Formula; Symmetry; experimental value; Functional; Longitudinal elastic wave velocity [km/s]; Transverse sound velocity v_t [km/s]; Debye temperature [K]
rock-salt RbF; Fm-3m; longitudinal speed of sound 3.416 km/s (rock salt, 295 K, Hill average of single-crystal constants, ultrasonic pulse), transverse speed of sound 1.82 km/s (rock salt, polycrystal), Debye temperature 228 K; DFT (PBE); 3.39; 1.89; 217
ThCr2Si2-type BaPd₂As₂; -; BaPd2As2 (ThCr2Si2-type tetragonal, I4/mmm): Debye temperature 144 K (single crystal, calorimetric, specific heat); BEEF-vdW; 3.80; 2.05; 241
rhombohedral bismuth triselenide; -; Debye temperature 182 K (0 K); MS2; 2.33; 1.38; 134
cubic Y2O3; Ia-3; longitudinal speed of sound 6.66 km/s (cubic, polycrystal, 298 K, resonance), transverse speed of sound 3.712 km/s (polycrystal, 99.7% dense, ultrasonic), Debye temperature 465 K (cubic, single crystal); SCAN; 6.89; 3.66; 494
LuCo3B2; P6/mmm; Debye temperature 476 K (calorimetric, specific heat); r2SCAN+D4; 6.52; 3.85; 583
rock-salt lead sulphide; -; longitudinal speed of sound 3460 m/s (NaCl type), transverse speed of sound 1910 m/s (NaCl type), Debye temperature 225 K (NaCl type, calorimetric); r2SCAN+D4; 3.69; 2.09; 225
PdGa; P213; -; r2SCAN+D4; 4.83; 2.42; 331
DyCuGe; P6₃mc; -; r2SCAN+D3; 4.51; 2.64; 326
β-brass (CuZn); -; Debye temperature 249 K (β' (CsCl type), Debye model fit to recoilless fraction, Mössbauer recoilless fraction); MS2; 4.68; 2.10; 271
zinc-blende gallium(III) antimonide; F-43m; longitudinal speed of sound 4.26 km/s (298 K), transverse speed of sound 2.52 km/s, Debye temperature 265 K (bulk value); BEEF-vdW; 3.87; 2.31; 241
EuOs₄Sb₁₂; Im-3; Debye temperature 304 K (filled skutterudite, single crystal, calorimetric, with separate Einstein mode); r2SCAN+D3; 4.38; 2.41; 276
cubic perovskite barium metastannate; -; longitudinal speed of sound 6373 m/s, or 6.373 km/s (cubic, ceramic, about 95% dense, ultrasonic pulse-echo), transverse speed of sound 3814 m/s (cubic, ceramic, about 95% dense, ultrasonic pulse-echo), Debye temperature 522 K (polycrystal, 95% dense, from elastic constants, ultrasonic pulse-echo sound speeds); rev-vdW-DF2; 6.19; 3.67; 499
fluorite-type lutetium dihydride; -; Debye temperature 361 K; vdW-DF3-opt2; 4.32; 2.54; 381
zinc-blende aluminium arsenide; F-43m; longitudinal speed of sound 5.7 km/s (approximate, derived from GaAs/AlAs superlattice line frequencies with elastic model, along growth axis, Raman folded acoustic phonons), Debye temperature 417 K (cubic, 300 K); vdW-DF-cx; 5.81; 3.30; 381
YNi₂B₂C (yttrium nickel borocarbide); I4/mmm; Debye temperature 489 K (calorimetric, specific heat); r2SCAN+rVV10; 7.04; 3.65; 547
CsCl-type CsBr; Pm-3m; longitudinal speed of sound 2.491 km/s (CsCl type, single crystal, 286 K, Hill average of single-crystal constants, ultrasonic pulse), transverse speed of sound 1.393 km/s (CsCl structure, polycrystal, derived from elastic constants and density, VRH average), Debye temperature 119 K; BLYP; 2.05; 1.08; 94.9